{"formula": "Cl6OSZr", "sg": "P-1", "xc": "HSE06", "calculated least direct gap [eV]": 4.56}
{"formula": "B2C2O11Ta2", "sg": "Cm", "xc": "PBE", "calculated least direct gap [eV]": 3.60}
{"formula": "tin(II) chloride fluoride", "sg": "Pnma", "xc": "HSE06", "calculated least direct gap [eV]": 4.31}
{"formula": "PbO", "sg": "P4/nmm", "xc": "HSE06", "calculated least direct gap [eV]": 2.97, "calculated band gap with spin-orbit coupling [eV]": 2.19, "experiment": "smallest direct gap 2.84 eV (300 K, optical absorption), band gap 1.9 eV (tetragonal, indirect)"}
{"formula": "Cl4Cs2SeZr", "sg": "Immm", "xc": "HSE06", "calculated least direct gap [eV]": 2.88}
{"formula": "AlO6SbSr2", "sg": "I4/m", "xc": "HSE06", "calculated least direct gap [eV]": 4.28, "density [g/cm³]": 5.97}
{"formula": "BeH3Na", "sg": "C2/m", "xc": "HSE06", "calculated least direct gap [eV]": 5.72, "density [g/cm³]": 0.95}
{"formula": "CuSe3TlZr", "sg": "Cmcm", "xc": "HSE06", "calculated least direct gap [eV]": 1.09, "calculated band gap with spin-orbit coupling [eV]": 0.99, "density [g/cm³]": 6.80, "energy above competing phases [meV/atom]": -16}
{"formula": "Cl3Sn", "sg": "R3", "xc": "HSE06", "calculated least direct gap [eV]": 3.39}
{"formula": "MgGe3Te4", "sg": "R3m", "xc": "HSE06", "calculated least direct gap [eV]": 0.84}
{"formula": "Br2FSr", "sg": "I4/mmm", "xc": "HSE06", "calculated least direct gap [eV]": 3.11}
{"formula": "C2O2Tl", "sg": "C2/m", "xc": "HSE06", "calculated least direct gap [eV]": 2.88}
{"formula": "O4RbTlW", "sg": "C2", "xc": "r2SCAN", "calculated least direct gap [eV]": 4.71}
{"formula": "Br2SeSn2", "sg": "P21/m", "xc": "HSE06", "calculated least direct gap [eV]": 1.92}
{"formula": "Ra2MgF6", "sg": "Fm-3m", "xc": "HSE06", "calculated least direct gap [eV]": 8.88, "density [g/cm³]": 6.75, "energy above competing phases [meV/atom]": 60}
{"formula": "La2MgGeO6", "sg": "R-3", "xc": "HSE06", "calculated least direct gap [eV]": 6.23, "density [g/cm³]": 6.70, "energy above competing phases [meV/atom]": 3}